First-principles data

- tetragonal potassium trifluorocobaltate(II) (KCoF₃) in P4/mmm: GGA-PBE total magnetic moment per atom 0.00 Bohr magnetons per atom
- L12 Fe₃Pt: LDA total magnetic moment per atom 1.89 Bohr magnetons per atom [measured: saturation moment per atom 2.2 μB (Cu3Au (L1_2) type, ordered, extrapolated to 0 K, magnetization)]
- orthorhombic lead zirconium ruthenium oxide Pb₂ZrRuO₆ in Pmm2: GGA-PBE total magnetic moment per atom 0.20 Bohr magnetons per atom
- orthorhombic manganese metatitanate (MnTiO₃) in Imma: GGA-PBE (remark: not the ground state) total magnetic moment per atom 1.00 Bohr magnetons per atom
- cubic iron nickel oxide Fe₃NiO in Pm3̄m, fixed Fe₃NiN cell: LDA total magnetic moment per atom 1.28 Bohr magnetons per atom
- rhombohedral iridium vanadium ruthenium oxide IrV₂RuO₆ in R3: r2SCAN+rVV10 total magnetic moment per atom 0.30 Bohr magnetons per atom
- Cr5Te8 in P-3m1, -1% biaxial strain in the (0001) plane: GGA-PBE total magnetic moment per atom 1.10 Bohr magnetons per atom [measured: unstrained CrTe1.6 (alloy, C2/m): saturation moment per atom 0.9231 μB (saturation magnetization)]
- FeMo7 in Im-3m: GGA-PBE total magnetic moment per atom 0.24 Bohr magnetons per atom
- monoclinic Ir₅CoSi₂Ge in Pm: GGA-PBEsol total magnetic moment per atom 0.17 Bohr magnetons per atom
- orthorhombic potassium zinc manganese fluoride K₂ZnMnF₇ in Imma: r²SCAN total magnetic moment per atom 0.36 Bohr magnetons per atom
- trigonal Co-Ni-Ag compound Co₁₀NiAg in P3m1: WC total magnetic moment per atom 1.44 Bohr magnetons per atom
- tetragonal strontium ruthenium tin oxide Sr₂RuSnO₆ in I4/m, P = 10 GPa: r²SCAN total magnetic moment per atom 0.20 Bohr magnetons per atom
- tetragonal Mn-Fe-Ni compound MnFeNi₆ in P4/mmm, (001) biaxial strain, ε_∥ = +1%, ε_⊥ = 0: GGA-PBE total magnetic moment per atom 1.25 Bohr magnetons per atom
- monoclinic Cs₂Fe₄GeO₉ in C2: r²SCAN total magnetic moment per atom 0.00 Bohr magnetons per atom
- LaMnF7 in P21: PBE+U total magnetic moment per atom 0.33 Bohr magnetons per atom
- zirconium tungsten vanadium selenide Zr₂WVSe₈, 2D slab: GGA-PBE total magnetic moment per atom 0.10 Bohr magnetons per atom
- orthorhombic strontium nickel oxide SrNiO₂ in Pnma: GGA-PBE total magnetic moment per atom 0.34 Bohr magnetons per atom
- orthorhombic Ir-Co compound Ir₃Co in Cmmm, (001) biaxial strain, ε_∥ = +2.25%, ε_⊥ = 0: PW91 total magnetic moment per atom 0.00 Bohr magnetons per atom
- FePtNi2 in Pmmm, -2.4% biaxial strain in the (001) plane: AM05 total magnetic moment per atom 1.05 Bohr magnetons per atom
- orthorhombic vanadium tungsten oxide VWO₄ in Cmmm, P = 5 GPa: LDA total magnetic moment per atom 0.00 Bohr magnetons per atom
- FeVO3 in R3c, +3% biaxial strain in the (0001) plane, other dimensions held: r²SCAN total magnetic moment per atom 1.21 Bohr magnetons per atom [measured: unstrained FeVO3 (phase not stated): saturation moment per atom 0.03 μB (4.2 K, at 11 kG, weak net moment, vibrating coil magnetometer)]
- orthorhombic Ru-Fe compound RuFe in Cmmm, P = 12 GPa: GGA-PBE total magnetic moment per atom 1.52 Bohr magnetons per atom
- orthorhombic iron hafnium niobium oxide FeHf₂NbO₈ in Cmm2: LDA total magnetic moment per atom 0.42 Bohr magnetons per atom
- orthorhombic vanadyl molybdate (VMoO₅) in Amm2: vdW-DF-C09 total magnetic moment per atom 0.08 Bohr magnetons per atom
- monoclinic CaMnSSe in Cm, ε_[100] = -1.6%, uniaxial: GGA-PBE total magnetic moment per atom 0.00 Bohr magnetons per atom
- Heusler FeCo2In in Fm-3m: RPBE total magnetic moment per atom 1.29 Bohr magnetons per atom
- trigonal Co-Al compound CoAl₂ in P3̄m1: GGA-PBE total magnetic moment per atom 0.15 Bohr magnetons per atom
- tetragonal Ti-Au-Li compound TiAuLi₂ in P4/mmm, fixed TiAuCu₂ cell: GGA-PBE total magnetic moment per atom 0.33 Bohr magnetons per atom
- tetragonal lithium chromium fluoride LiCrF₄ in I4₁/amd: GGA-PBE total magnetic moment per atom 0.50 Bohr magnetons per atom
- monoclinic FeZn₃Si₂O₈ in P2₁/c: PBE+U total magnetic moment per atom 0.29 Bohr magnetons per atom
- orthorhombic tantalum titanium vanadium oxide TaTi₂VO₈ in Pmmm: BLYP total magnetic moment per atom 0.15 Bohr magnetons per atom
- monoclinic Cr₄Pb₂O₉F₂ in C2/m: PBE+U total magnetic moment per atom 0.47 Bohr magnetons per atom